Nb5CN4 (I4/m), (110) surface, 14.8 Å film
functional: GGA-PBEsol
vacuum work function: 3.29 eV

WTiC2 (R-3m), (10-10)-oriented surface, slab thickness = 4.4 Å
functional: r²SCAN
vacuum work function: 4.58 eV

MgZr (R-3m), (11-20)-oriented surface, slab thickness = 6.1 Å
functional: optB88-vdW
vacuum work function: 3.57 eV

Pd5PtGe3 (Amm2), (010)-oriented surface, slab thickness = 11.5 Å
functional: GGA-PBEsol
vacuum work function: 4.76 eV

2H-TaS2, 2D sheet, 5-layer stack
functional: DFT-LDA
vacuum work function: 6.20 eV
experiment: TaS2 (P63/mmc): work function 5.6 eV

Co2C (Pnnm), (100) surface, 10.8 Å film
functional: GGA-PBEsol
vacuum work function: 4.66 eV

TaC (P63mc), (11-20) surface, 5.1 Å film
functional: GGA-PBEsol
vacuum work function: 3.94 eV
experiment: TaC (Fm-3m): work function 3.8 eV

Ag2CuAl (P3m1), (11-20)-oriented surface, slab thickness = 7.1 Å
functional: GGA-PBE
vacuum work function: 4.34 eV